Calculated properties

Formula & Symmetry & Theory & Result & measured \\
\hline
Ca$_2$ZrTiGe$_2$O$_{10}$ & P$\bar{1}$ & HSE06 & calculated direct gap E$_g$^dir 5.13 eV; calculated band gap with SOC 4.99 eV; density 4.30 g/cm^3; formation energy with respect to competing phases 3 meV atom⁻¹ & - \\
2H-molybdenum ditelluride & - & optB86b-vdW & calculated direct gap E$_g$^dir 1.03 eV & smallest direct gap = 1.06 eV (spectroscopic ellipsometry) \\
LiTi$_2$Cl$_6$ & P$\bar{3}$1m & r²SCAN+rVV10 & calculated direct gap E$_g$^dir 0.41 eV & - \\
HgZn$_3$Se$_4$ & Pmn2$_1$ & HSE06 & calculated direct gap E$_g$^dir 1.65 eV; calculated band gap with SOC 1.53 eV & - \\